Benchmark for ErGa3 (Pm-3m)

Formation energy. Calculations give -0.545 eV/atom with r²SCAN and -0.509 eV/atom with GGA-PBE. In the lab it is -206.4 kJ/mol, or -0.5348 eV/atom (formation enthalpy, high-temperature direct synthesis calorimetry).

Volume. Calculations give 18.57 Å³/atom with r²SCAN, 19.2 Å³/atom with GGA-PBE, 18.1 Å³/atom with AM05+U, 18.05 Å³/atom with GGA-PBEsol and 19.21 Å³/atom with MACE-MPA-0 (machine-learned potential). Measurements give 18.67 Å³/atom (diffraction).

Lattice constant a. Calculations give 4.164 Å with GGA-PBEsol. In the lab it is 4.211 Å (diffraction).